{"formula": "Li4CoF7", "sg": "F-43m, No. 216", "xc": "r2SCAN+U", "net spin moment [μ_B/atom]": 0.00}
{"formula": "palmierite-type Ba3V2O8", "xc": "HSE", "calculated smallest valence-to-conduction band separation at the same k-point [eV]": 5.57, "experimental value": "band gap = 3.57 eV (powder, UV-vis diffuse reflectance)"}
{"formula": "ZnPo", "sg": "F-43m", "xc": "r2SCAN+rVV10", "lattice contribution to the thermal conductivity along a at 300 K (Boltzmann transport, r2SCAN functional) [W/mK]": 10.98, "lattice thermal conductivity along the b axis at 300 K (BTE, r2SCAN) [W/mK]": 10.98, "c-axis lattice thermal conductivity at 300 K from the Boltzmann transport equation with r2SCAN [W/mK]": 10.98, "κ-weighted median phonon MFP (r2SCAN, BTE, 300 K) [nm]": 246.0, "isotropic average of the lattice thermal conductivity tensor at 300 K without isotopic disorder (phonon Boltzmann equation, r2SCAN meta-GGA) [W/mK]": 11.14, "relative weight of four-phonon processes in the scattering of heat-conducting phonons at 300 K (r2SCAN Boltzmann transport) [%]": 43.6}
{"formula": "Bi5Se8", "sg": "F-43m", "xc": "r2SCAN+rVV10", "density [g/cm3]": 6.48, "formation energy with respect to competing phases [meV atom⁻¹]": 113, "cohesive energy of the solid [eV atom⁻¹]": 2.93, "Fermi-level density of states [per eV per atom]": 0.379}
{"formula": "calcite-type VBO3", "xc": "r2SCAN+U", "r2SCAN+U BTE phonon MFP at 50% thermal conductivity accumulation at 300 K [nm]": 42.8, "four-phonon scattering fraction for heat-carrying modes at 300 K from the Boltzmann transport equation with r2SCAN+U [%]": 3.4}
{"formula": "Ti2V(PO4)3", "sg": "R-3c, No. 167", "xc": "r2SCAN+U", "shear elastic modulus [GPa]": 67, "modulus of elasticity [GPa]": 174}
{"formula": "Sr4Ti3O10", "sg": "I4/mmm", "xc": "MPB, on r2SCAN with the gap of HSE06", "shortest wavelength with anomalous dispersion in a waveguide [nm]": 693}
{"formula": "AlSe", "sg": "P6_3/mmc, No. 194", "xc": "HSE", "calculated smallest valence-to-conduction band separation at the same k-point [eV]": 2.81}
{"formula": "Ho2CdTe4", "sg": "Fd-3m", "xc": "r²SCAN", "density [g/cm3]": 6.42, "formation energy with respect to competing phases [meV atom⁻¹]": 16}
{"formula": "Cd3TeO6", "sg": "P21/c", "xc": "HSE", "net spin moment [μ_B/atom]": 0.00}
{"formula": "BaZnOS", "sg": "Cmcm, No. 63", "xc": "r²SCAN", "bulk modulus K [GPa]": 67}
{"formula": "Sr2InNbO6 (001)", "sg": "P2_1/c, No. 14", "xc": "r²SCAN", "γ_surf [J m-2]": 1.21}
{"formula": "ZrIr", "sg": "Cmcm, No. 63", "xc": "r²SCAN", "net spin moment [μ_B/atom]": 0.00}
{"formula": "V2GaC MAX phase", "xc": "phonons alone in r2SCAN, at 300 K", "electron MFP at 300 K (r²SCAN, incl. SOC correction if any) [nm]": 5.8, "resistivity due to phonon scattering at 300 K, calculated with the r2SCAN functional and any correction for spin-orbit interaction [μΩ cm]": 21.81}
{"formula": "Sc4ZrN4", "sg": "R-3m", "xc": "r²SCAN", "bulk modulus K [GPa]": 162}
{"formula": "Mo2SbAs3O12", "sg": "Pm, No. 6", "case": "temperature: 900, bands: hse06, carriers: electrons, doping: 19", "xc": "strained cells' stresses (r2SCAN)", "longitudinal modulus M passed to AMSET [GPa]": 90}